Computed values

formula; symmetry; system; method; result; observed
D0a NbNi3; -; ε_[010] = -1%, uniaxial; r2SCAN+rVV10; volume 12 Å³ per atom; unstrained NbNi3 (Pmmn): volume 12.44 Å³/atom (diffraction)
In3Se2; C2/m, #12; -; N12; volume 27 Å³ per atom; -
AgSeO3; P21/m, #11; -; MACE-MPA-0 (machine-learned potential); lowest optical phonon at the zone centre (negative if imaginary) -171.8 cm⁻¹; -
SrSi; R-3m, #166; -; r²SCAN; "resistivity from phonons at 300 K (in the basal plane) 11.33 μΩ cm; resistivity from phonons at 300 K (along c) 159.7 μΩ cm; electron-phonon coupling constant λ 0.390; electrons' mean free path at 300 K 14.48 nm"; -